Calculated properties

Pd (Fm-3m)
functional: rVV10
density of states N(E) averaged over approximately E$_{F}$ ± 0.2 eV: 2.114 states/eV per atom
Fermi-surface average of v$_{F}$: 2.920 10⁵ m/s

(11-20)-oriented InN$_{3}$Sc$_{2}$ surface (P3m1, No. 156), 6.9-Å-thick slab
functional: HSE06
computed E$_{g}$ (direct): 2.298 eV

AsIn$_{3}$Sb$_{2}$ (P3m1, No. 156), substitutional Pb on the In site (next to 3 As and 1 Sb), 16.7% Pb substitution
functional: PBE
density of states N(E) averaged over approximately E$_{F}$ ± 0.4 eV: 0.161 states/eV per atom

orthorhombic GeSe, two-dimensional (2D) nanosheet, N = 3 layers
functional: rev-vdW-DF2
E$_{vac}$ − E$_{VBM}$: 4.72 eV
observed: GeSe (orthorhombic layered, Pnma): ionisation energy = 5.48 eV (XPS)

CuInSe$_{2}$ (P-4m2, No. 115), neutral In vacancy defect, 32 atoms per supercell, pure elements as reference
functional: PBE
remark: doubtful: it includes the strain energy of another functional's geometry
E$_{form}$: 1.81 eV

chalcostibite CuS$_{2}$Sb
functional: r2SCAN
computed E$_{g}$ (direct): 0.986 eV
observed: smallest direct gap = 1.45 eV (powder, diffuse reflectance)

W6Mo (R-3), (11-20) surface, 17.9 Å film
functional: PW91
density of states N(E) averaged over approximately E$_{F}$ ± 0.2 eV: 0.609 states/eV per atom

(110)-oriented CdTe surface, 9.4-Å-thick slab
functional: PBE+D3(BJ)
remark: doubtful: it includes the strain energy of another functional's geometry
surface energy γ: 0.36 J/m²

SiGeC2 (P-4m2), (100) surface, 11.0 Å film, hydrogen-capped
functional: LDA
EA: 3.00 eV

(111)-oriented antifluorite Mg$_{2}$Pb surface, 15.9-Å-thick slab
functional: PBEsol
computed band gap E$_{g}$: 0.00 eV

S$_{3}$Ti (P2$_{1}$/m, No. 11)
functional: PET-MAD-S 1.6+D3(BJ) (machine-learned potential)
G$_{Hill}$: 25.42 GPa
VRH Young's modulus: 63.28 GPa
isotropic Poisson ratio (VRH): 0.244

(11-20)-oriented ordered Hf$_{0.5}$Ti$_{0.5}$N surface (P-6m2, No. 187), 9.1-Å-thick slab
functional: RPBE
density of states N(E) averaged over approximately E$_{F}$ ± 0.2 eV: 0.591 states/eV per atom

YTaO4 (P21/c)
functional: RPBE
remark: doubtful: it includes the strain energy of another functional's geometry
ΔH$_{f}$: -3.04 eV/atom
observed: YTaO4 (M' monoclinic, P2/c): formation enthalpy = -2067 kJ/mol, or -3.571 eV/atom (powder, 298 K, oxide melt solution calorimetry with literature oxide enthalpies)

(110)-oriented zinc-blende MgSe surface (F-43m, No. 216), 10.5-Å-thick slab
functional: PBE+D3(BJ)+SOC
EA: 3.42 eV

marcasite-type RuP2 (Pnnm), Mn substituting for Ru, 1 in 8
functional: SevenNet-0 (machine-learned potential)
substitutional energy: 0.37 eV

1T-HfSe$_{2}$, two-dimensional (2D) nanosheet, 1 monolayer
functional: LDA
EA: 5.24 eV

petedunnite (CaO$_{6}$Si$_{2}$Zn)
functional: PBEsol
average nearest-neighbor distance around Zn (CN = 6): 2.096 angstrom

2H-Te$_{2}$W (P6$_{3}$/mmc, No. 194), two-dimensional (2D) nanosheet, N = 3 layers
functional: HSE06@PBE
computed band gap E$_{g}$: 1.32 eV
observed: Te2W (1T'): band gap = 0.06 eV (monolayer, film, epitaxial, approximate, spin-orbit gap, STS and ARPES)

C$_{2}$SiTa (P3m1, No. 156), neutral C vacancy defect (site 6 of 6), 36 atoms per supercell, pure elements as reference
functional: PET-OMat-S (machine-learned potential)
E$_{form}$: 1.00 eV

KAgTe (P4/nmm), (100) surface, 14.2 Å film
functional: r2SCAN+D4
remark: doubtful: it includes the strain energy of another functional's geometry
surface energy γ: 0.38 J/m²

(11-20)-oriented ordered Mg$_{0.5}$Cd$_{0.5}$S surface (P3m1, No. 156), 8.2-Å-thick slab
functional: PBE
E$_{vac}$ − E$_{VBM}$: 6.34 eV

C$_{3}$NbSi$_{2}$ (I-4m2, No. 119), neutral C vacancy defect (next to 2 Nb and 2 Si), 30-atom supercell
functional: PBEsol
remark: doubtful
density of states N(E) averaged over approximately E$_{F}$ ± 0.4 eV: 0.302 states/eV per atom

CdCl$_{2}$ (P-4m2, No. 115), two-dimensional (2D) nanosheet, N = 3 layers
functional: PBE+D3(BJ)
E$_{vac}$ − E$_{VBM}$: 7.83 eV

ordered Sc$_{0.6}$Ga$_{0.4}$N (R-3m, No. 166)
functional: HSEsol
computed band gap E$_{g}$: 1.98 eV

(11-20)-oriented MoRu surface (P-6m2, No. 187), 6.8-Å-thick slab
functional: PBEsol
computed band gap E$_{g}$: 0.00 eV
observed: bulk Mo0.5Ru0.5 (alloy): band gap = 0 eV (a metal, no gap)

CdZn5O6 (R3), neutral Zn vacancy (site 3 of 3), 24-atom cell
functional: PBEsol
remark: doubtful: the moment doesn't fit the electron count, so bands are partly filled on this k-mesh
computed widest DOS gap near the Fermi level E$_{F}$: 0.681 eV
computed ε(lowest unoccupied) − ε(highest occupied): 0.000 eV

CoRh (C2/m, No. 12)
functional: PBEsol
ΔH$_{f}$: 0.06 eV/atom

beta-Si3N4 (P63/m), C substituting for N (site 1 of 2), 1 in 16
functional: PBE
computed widest DOS gap near the Fermi level E$_{F}$: 2.995 eV
computed ε(lowest unoccupied) − ε(highest occupied): 0.545 eV
observed: undoped Si3N4 (amorphous): band gap = 5.0 eV (298 K)

BiSbSe$_{2}$Te (C2/m, No. 12), two-dimensional (2D) nanosheet, 1 monolayer
functional: vdW-DF-cx
hole effective mass (harmonic mean over directions): 0.470 m₀

LaCeH4 (R-3m), strontium incorporated on the cerium sublattice (SrCe), 14.3% Sr
functional: PBEsol
net magnetic moment of the simulation cell (spin only): 5.33 μB
max. atomic spin moment m$_{s}$: 0.749 μB

ordered NaTa$_{0.5}$Nb$_{0.5}$O$_{3}$ (R3, No. 146)
functional: PBE
electron effective mass m*: 0.61 m₀

(010)-oriented HfO$_{4}$Sn surface (Cmmm, No. 65), 6.9-Å-thick slab
functional: HSE06
computed E$_{g}$ (direct): 4.226 eV